Simulation summary

Formula	Space group	System	Theory	Result	measured
tetragonal germanium disulphide	I-42d	start: r²SCAN	G0W0@r2SCAN	smallest vertical quasi-particle gap at the G₀W₀ level with an r²SCAN reference 4.27 eV; energy difference between the lowest direct and fundamental quasiparticle gaps (G₀W₀, r²SCAN starting point) 0.18 eV	-
Li2NiAsH	R3m	-	r2SCAN	cell volume per atom 13.1 Å^3/atom	-
AgCdVO4	Cmcm	-	HSE06	calculated energy gap 3.32 eV	-
K2Cd2PbAs	P4mm	-	r2SCAN	formation energy per atom -0.37 eV per atom	-
RhIrSn2	P-3m1	-	r2SCAN	net spin moment 0.00 μB/atom	-
Hg3AsS4Cl	P63mc	-	vdW-DF3-opt2	crystallographic density D_x 6.40 g/cm³; signed distance to the hull of all other phases (positive above) 4 meV atom⁻¹	-
SrSn2P2	R-3m	-	r2SCAN	crystallographic density D_x 4.91 g/cm³; signed distance to the hull of all other phases (positive above) -21 meV atom⁻¹; cohesive energy E_c 3.62 eV per atom	-
Na5PS4Cl2	Amm2	-	r2SCAN+rVV10	frequency of the softest optical mode at the Brillouin-zone center 72 cm-1; highest optical phonon frequency for q → 0 including the nonanalytic term 570 cm-1; average frequency ω_avg of the polar lattice vibrations 140 cm-1	-
LuTaN2	R3m	-	r2SCAN	formation energy per atom -1.60 eV per atom	-
potassium triborate	Cm	-	r2SCAN+rVV10	crystallographic density D_x 2.03 g/cm³; signed distance to the hull of all other phases (positive above) 39 meV atom⁻¹; cohesive energy E_c 6.37 eV per atom	-
NaPd3Tl5	P6/mmm	element: Na, at: A	PBEsol, harmonic	softest optical mode frequency at q = 0 in GGA-PBEsol (negative if unstable) 32 cm-1; PBEsol maximum zone-center phonon frequency without the nonanalytic term 206 cm-1; PBEsol frequency of the softest cell-doubling mode (negative values denote imaginary modes) 2 cm-1; largest imaginary phonon frequency from PBEsol (shown as negative, 0 if none) 0 cm-1; ω_max (PBEsol phonons) 206 cm-1; average phonon wavenumber in GGA-PBEsol 85 cm-1	-
HfNb4SnC4	R-3m	-	PBEsol	net spin moment 0.00 μB/atom	-
CsIF	I4/mmm	-	r2SCAN	calculated E_g^dir 2.26 eV	-
Bi2Te3	P21/m	temperature: 300	Boltzmann equation in PET-MAD, on a structure that the potential relaxed and DFT didn't	direction-averaged lattice thermal conductivity at 300 K from the phonon BTE with a machine-learning interatomic potential 0.91 W/(m K); largest eigenvalue of the κ_l tensor at 300 K (MLIP + BTE) 1.47 W/(m K); lattice thermal conductivity along the least conductive direction at 300 K (BTE, machine-learned potential) 0.38 W/(m K); anisotropy factor κ_lat(max)/κ_lat(min) at T = 300 K from the BTE with MLIP force constants 3.84; orientation-averaged phonon thermal conductivity at 300 K excluding phonon-isotope scattering (BTE with MLIP force constants) 0.91 W/(m K); mean relative phonon linewidth at 300 K (BTE, machine-learning potential) 3.8 %	Bi2Te3 (R-3m): thermal conductivity 1.6 W/(m K) (298 K, lattice part)
zinc nickel cyanide	P42/mmc	-	r2SCAN, of the electrons alone, at long wavelengths	refractive index (RI) 1.339; optical birefringence 0.088	-
NiAs-type titanium monosulphide	-	-	r2SCAN	net spin moment 0.00 μB/atom	-
RbSn2F5	Fmm2	-	r2SCAN+rVV10	cell volume per atom 17.6 Å^3/atom	-
(HF)3(NF3)	P1	-	HSE06	calculated energy gap 9.25 eV	-
Rb2Ge2Si2O7	P-3m1	-	r2SCAN+rVV10	cell volume per atom 15.5 Å^3/atom	-
Ti5AlSb2	I4/mcm	-	r2SCAN, from the Fermi surface	average plasma frequency 2.32 eV	-
double perovskite Ba2ScSbO6	-	-	r2SCAN+rVV10	net spin moment 0.00 μB/atom	-
Zr2RuCu	Fm-3m	-	anisotropic Eliashberg theory in PBEsol	superconducting transition temperature from anisotropic Eliashberg theory 4.3 K	-
Ca2GeH2	I4/mmm	-	r2SCAN+rVV10	net spin moment 0.00 μB/atom	-
FeIr7	P4/mmm	-	r2SCAN	net spin moment 0.00 μB/atom	-
Li2BaGeS4	I-42m	-	DD-r2SCANH with spin-orbit coupling	calculated energy gap 3.96 eV	band gap 3.66 eV (powder)
3R-AgScO2	-	-	r2SCAN	electron effective mass for density of states calculations 0.79 mₑ; lightest principal electron mass 0.31 mₑ; maximum directional electron effective mass 1.34 mₑ; energy separation to the next conduction band at the CBM 2.15 eV; density of states effective mass of holes m_dh 4.05 mₑ; effective hole mass m_h* along the direction of smallest mass 0.82 mₑ	-
BaAlSi	P-6m2	-	isotropic Eliashberg theory in PBEsol	superconducting transition temperature from isotropic Eliashberg theory 3.6 K	-
UHfC2	P4/mmm	-	r2SCAN	largest atomic magnetic moment 0.68 μB; spontaneous magnetization 0.00 T; magnitude of the spin polarization at the Fermi level 0.0 %; energy by which FM order is favored over the best competing order -26.5 meV per magnetic atom	-
zinc chromate(VI)	Cmcm	start: r²SCAN	GW (G0W0@r2SCAN)	calculated energy gap 3.85 eV	-
NaSn2As2	R-3m	-	r2SCAN+rVV10	formation energy per atom -0.33 eV per atom	-
ordered SnSe0.5S0.5	Pmn21	-	rev-vdW-DF2	crystallographic density D_x 5.57 g/cm³; signed distance to the hull of all other phases (positive above) 6 meV atom⁻¹	-
cobalt(III) oxide hydroxide	Pmn21	spin polarisation off	r2SCAN+U	calculated E_g^dir 2.45 eV	-